DFT results

We ran PBE on cubic antiperovskite Ca3NBi and found that its volume is 23.7 Å3/atom. In the lab, it shows a volume of 23.36 Å³/atom (diffraction).
When AgCuAl2 (space group P-6m2) is calculated with PET-OMAD-S (machine-learned potential), the volume is 14.7 Å3/atom.
We ran revPBE+D3(BJ) on Al1 Ga1 N2 (space group P4/mmm, no. 123) (uniaxial strain ε = -0.75% along [110]) and found that its volume is 8.7 Å3/atom.
When Au2 Mg1 Sc1 (space group Fm-3m, no. 225) is calculated with LDA, the volume is 17.4 Å3/atom.
We ran PBEsol on Ag1 Zr2 (space group I4/mmm, no. 139) and found that its volume is 20.6 Å3/atom. Experiment gives Ag1 Zr2 (I4/mmm) a volume of 21.08 Å³/atom (diffraction).
When calcite lutetium borate (space group R-3c, no. 167) is calculated with PBE, the volume is 11.6 Å3/atom. As measured, LuBO3 (R-3c) has a volume of 11.31 Å³/atom (diffraction).
We ran PBEsol on C15 HfW2 (space group Fd-3m) (-0.5% uniaxial strain along [111]) and found that its volume is 17.8 Å3/atom. In experiments on unstrained HfW2 (Fd-3m), the volume is 18.08 Å³/atom (diffraction).
We ran PET-OMat-S (machine-learned potential) on Cu2 Ge1 Li1 (space group Fm-3m, no. 225) and found that its volume is 12.8 Å3/atom. In the lab, Cu2 Ge1 Li1 (Fm-3m) shows a volume of 12.78 Å³/atom (diffraction).